Calculations on O substituting for N (site 1 of 2) in B3N2P (P3m1) (12.5% O) with PBEsol yield a lattice constant a of 2.786 Å, a lattice constant c of 7.013 Å, a mean distance from the doped site to its 4 nearest neighbours of 1.950 Å and a change in volume per atom of 2.730 %.
With PBEsol, we obtain for NbO4Y (P2/c, monoclinic) a lattice constant a of 5.091 Å, a lattice constant b of 5.396 Å, a lattice constant c of 5.284 Å, a density of 5.657 g/cm³, a mean distance to the nearest neighbour of 1.967 Å and a β of the conventional cell of 96.13 °. In experiments on NbO4Y (β-fergusonite, C2/c), the density is 5.57 g/cm³ (calculated from cell).
Calculations on AsN (Cmc21, orthorhombic) with rev-vdW-DF2 yield a lattice constant a of 2.975 Å, a lattice constant b of 10.15 Å, a lattice constant c of 3.938 Å, a density of 4.968 g/cm³, a mean distance to the nearest neighbour of 1.912 Å and a mean spacing of the layers of 5.074 Å.
Calculations on P substituting for Si (site 3 of 3) in Si7Ge (P-42m) (under +2.4% of biaxial strain in the (001) plane, 1 in 28) with PBEsol yield a lattice constant a of 5.592 Å, a lattice constant c of 5.281 Å, a mean distance from the doped site to its 4 nearest neighbours of 2.370 Å and a change in volume per atom of -1.361 %.
With r2SCAN, we obtain for RhSb3 (Im-3) a lattice constant a of 9.312 Å. Experimentally, it has a = 9.229 Å (skutterudite, 298 K).
Calculations on SSe3W2 (P3m1, trigonal) with r²SCAN+D3(BJ) yield a lattice constant a of 3.263 Å and a lattice constant c of 12.91 Å.
With PBE, we obtain for Ni3Pd (Pmmn, orthorhombic) a lattice constant a of 4.211 Å, a lattice constant b of 5.143 Å, a lattice constant c of 4.475 Å, a density of 9.682 g/cm³, a mean distance to the nearest neighbour of 2.508 Å and a shortest distance between two atoms of 2.487 Å.
Calculations on Nb substituting for W (6-fold site) in W2Ti2C3Si (P-3m1) (25% Nb) with r2SCAN yield a lattice constant a of 3.084 Å, a lattice constant c of 22.55 Å, a mean distance from the doped site to its 6 nearest neighbours of 2.230 Å and a change in volume per atom of 0.908 %.
Calculations on NbWSi4 (Cmmm) with r2SCAN yield a lattice constant a of 4.586 Å, a lattice constant b of 7.980 Å, a lattice constant c of 4.584 Å, a density of 7.704 g/cm³, a mean distance to the nearest neighbour of 2.648 Å and a shortest distance between two atoms of 2.648 Å.
With r2SCAN, we obtain for Al2O3 (R3m) a lattice constant a of 3.003 Å and a lattice constant c of 17.34 Å.
Calculations on PdPtSi2 (Pmc21, orthorhombic) with PBE yield a lattice constant a of 3.557 Å, a lattice constant b of 6.085 Å, a lattice constant c of 5.624 Å, a density of 9.757 g/cm³, a mean distance to the nearest neighbour of 2.447 Å and a shortest distance between two atoms of 2.428 Å.
Calculations on Al2AsBi (R3m, rhombohedral) with PBEsol yield a lattice constant a of 4.245 Å, a lattice constant c of 20.90 Å, a density of 5.160 g/cm³, a mean distance to the nearest neighbour of 2.540 Å and a shortest distance between two atoms of 2.469 Å.
Calculations on a N_O center (5-fold site) in H2NaO2Rb (Pm, monoclinic) (ε_biaxial = +1%, strain plane (001) in the ordered-cell basis, doping level 1/12) with PBE yield a lattice constant a of 4.339 Å, a lattice constant b of 4.171 Å, a lattice constant c of 6.121 Å, a mean distance from the doped site to its nearest neighbour of 1.040 Å and a change in volume per atom of -0.011 %.
With r2SCAN, we obtain for Hf6O (P-31c, trigonal) a lattice constant a of 5.551 Å and a lattice constant c of 10.19 Å.
With r2SCAN, we obtain for a N_O center (site 6 of 8) in MoO8TiW2 (Cm, monoclinic) (doped with 4.17% nitrogen) a lattice constant a of 9.683 Å, a lattice constant b of 3.958 Å, a lattice constant c of 7.806 Å, a mean distance from the doped site to its 3 nearest neighbours of 1.933 Å and a change in volume per atom of 0.720 %.
With PBE, we obtain for a Ga_Mg center in CdMgSTe (P3m1, trigonal) (ε_biaxial = +1%, strain plane (0001) in the ordered-cell basis, doping level 1/9) a lattice constant a of 4.427 Å, a lattice constant c of 7.101 Å, a mean distance from the doped site to its 4 nearest neighbours of 2.584 Å and a change in volume per atom of 0.077 %.
Calculations on a P_S center (next to 3 Mg and 1 Zn) in CdMg2S4Zn (R3m, rhombohedral) (on 1 of 16 sublattice sites) with r2SCAN yield a lattice constant a of 3.984 Å, a lattice constant c of 39.55 Å, a mean distance from the doped site to its 4 nearest neighbours of 2.465 Å and a change in volume per atom of 0.680 %.
Calculations on SeTe3WZr (P3m1, trigonal) with rev-vdW-DF2 yield a lattice constant a of 3.655 Å and a lattice constant c of 13.73 Å.
With PBEsol, we obtain for rhombohedral GeSe a lattice constant a of 3.915 Å, a lattice constant c of 9.840 Å, a density of 5.781 g/cm³, a mean distance to the nearest neighbour of 2.665 Å and a shortest distance between two atoms of 2.665 Å. When it is measured, c = 10.01 Å (powder XRD). When GeSe (orthorhombic, Pnma) is measured, the density is 5.6 g/cm³ (298 K).
Calculations on NiPdSi2 (Pmc21, orthorhombic) with PBEsol yield a lattice constant a of 3.375 Å, a lattice constant b of 5.839 Å, a lattice constant c of 5.346 Å, a density of 6.974 g/cm³, a mean distance to the nearest neighbour of 2.326 Å and a shortest distance between two atoms of 2.303 Å.
With PBEsol, we obtain for a K_Cs center in CsMn2P2 (I4/mmm, tetragonal) (on 1 of 5 sublattice sites) a lattice constant a of 3.746 Å, a lattice constant c of 14.28 Å, a mean distance from the doped site to its 20 nearest neighbours of 3.771 Å and a change in volume per atom of -1.535 %.
With r2SCAN, we obtain for O substituting for N (next to 4 Hf and 2 Ti) in HfTi2N3 (I4/mmm) (1 in 15) a lattice constant a of 3.076 Å, a lattice constant c of 13.12 Å, a mean distance from the doped site to its 6 nearest neighbours of 2.272 Å and a change in volume per atom of 0.167 %.
With PBEsol, we obtain for A15 IrMo3 a lattice constant a of 4.942 Å. Measurements on it find a = 4.97 Å (experimental value quoted from ICSD 600761).
Calculations on As5Ga3In2 (F222, orthorhombic) with PBEsol yield a lattice constant a of 5.817 Å, a lattice constant b of 5.818 Å and a lattice constant c of 29.31 Å.
With PBE, we obtain for AgO4Re (I41/a, tetragonal) a lattice constant a of 5.585 Å, a lattice constant c of 11.59 Å, a density of 6.580 g/cm³, a mean distance to the nearest neighbour of 1.879 Å and a shortest distance between two atoms of 1.749 Å. Experimentally, it has a = 5.366, c = 11.845 Å (powder XRD) and a density of 7.05 g/cm³ (298 K).
With PBE, we obtain for Al2Ru4TaTi (P4/mmm, tetragonal) a lattice constant a of 4.340 Å, a lattice constant c of 6.132 Å, a density of 9.876 g/cm³, a mean distance to the nearest neighbour of 2.653 Å and a mean distance from Ta to its 8 nearest neighbours of 2.665 Å.
Calculations on 2H delafossite CuGaO2 with LDA yield a lattice constant a of 2.936 Å, a lattice constant c of 11.28 Å, a density of 6.519 g/cm³, a mean distance to the nearest neighbour of 1.855 Å and a shortest distance between two atoms of 1.817 Å. Experiment gives CuGaO2 (R-3m) a density of 6.034 g/cm³ (X-ray).
With r2SCAN, we obtain for a C_N center (next to 3 Hf and 3 Ti) in HfN4Ti3 (R-3m, rhombohedral) (on 1 of 16 sublattice sites) a lattice constant a of 3.065 Å, a lattice constant c of 29.81 Å, a mean distance from the doped site to its 6 nearest neighbours of 2.168 Å and a change in volume per atom of 0.451 %.
With r²SCAN+D3(BJ), we obtain for a substitutional vanadium impurity at the Hf site (next to 4 S and 2 Se) in Hf3S5Se3Zr (Cm, monoclinic) (on 1 of 6 sublattice sites) a lattice constant a of 24.84 Å, a lattice constant b of 3.646 Å, a lattice constant c of 6.324 Å, a mean distance from the doped site to its 6 nearest neighbours of 2.488 Å and a change in volume per atom of -2.164 %.
Calculations on CdCu2S2SnTe2 (Fmm2, orthorhombic) with PBEsol yield a lattice constant a of 8.269 Å, a lattice constant b of 8.278 Å and a lattice constant c of 11.59 Å.
Calculations on a C_N center (site 4 of 4) in alpha-N4Si3 (on 1 of 16 sublattice sites) with PBE yield a lattice constant a of 7.847 Å, a lattice constant c of 5.665 Å, a mean distance from the doped site to its 3 nearest neighbours of 1.820 Å and a change in volume per atom of 1.054 %.
With PBEsol, we obtain for Co2FeAl (Fm-3m) a lattice constant a of 5.642 Å, a density of 7.422 g/cm³, a mean distance to the nearest neighbour of 2.443 Å and a shortest distance between two atoms of 2.443 Å. When it is measured, a = 5.73 Å (Heusler).